Calculated properties

rVV10 predicts that ZrSnS2Te2 in P3m1, no. 156 (-0.75% uniaxial strain along [11-20]) has a cell volume per atom of 28.0 A^3/atom.

GGA-PBEsol gives Cd2PbO4 in C2/m a cell volume per atom of 14.3 A^3/atom.

r²SCAN predicts that CsNaOsO4 in I-4, no. 82 (-1% biaxial strain in the (100) plane) has a cell volume per atom of 23.1 A^3/atom.

r²SCAN+D3(BJ)-ATM+SOC predicts that YScSbAsO8 in I-4m2, no. 119 has a cell volume per atom of 13.0 A^3/atom.

SG4 predicts that Ti6AuTe2 in P-62m, no. 189 has a cell volume per atom of 17.9 A^3/atom.

MACE-MPA-0 (machine-learned potential) predicts that ScNaSe2 in R3m, no. 160 has a cell volume per atom of 26.0 A^3/atom.

HISS gives Li3PS4 in I-42m, no. 121 a cell volume per atom of 19.3 A^3/atom.

r²SCAN predicts that Cu2ZnCl4 in I-42m, no. 121 has a cell volume per atom of 21.6 A^3/atom.

GGA-PBEsol gives Mg2NiCu3 in R-3m, no. 166 a cell volume per atom of 13.6 A^3/atom.

PET-OMAD-S (machine-learned potential) gives MgRhZn in Amm2, no. 38 (+1% biaxial strain in the (100) plane) a cell volume per atom of 14.6 A^3/atom.

rVV10 predicts that TiSSe in P3m1 has a cell volume per atom of 21.2 A^3/atom.

SCAN predicts that NbPt2 in Fd-3m, no. 227 has a cell volume per atom of 15.9 A^3/atom. When NbPt2 (Immm) is measured, the volume is 15.60 Å³/atom (diffraction).

vdW-DF-cx gives AgYTe2 in R3m a cell volume per atom of 33.3 A^3/atom.

MACE-MPA-0 (machine-learned potential) predicts that NiIn in P63/mmc, no. 194 has a cell volume per atom of 18.1 A^3/atom.

HSE predicts that Ir5RhSi4 in C2/m, no. 12 has a cell volume per atom of 13.9 A^3/atom.

HSE predicts that Ba2Sr2O3 in Cmm2, no. 35 has a cell volume per atom of 28.9 A^3/atom.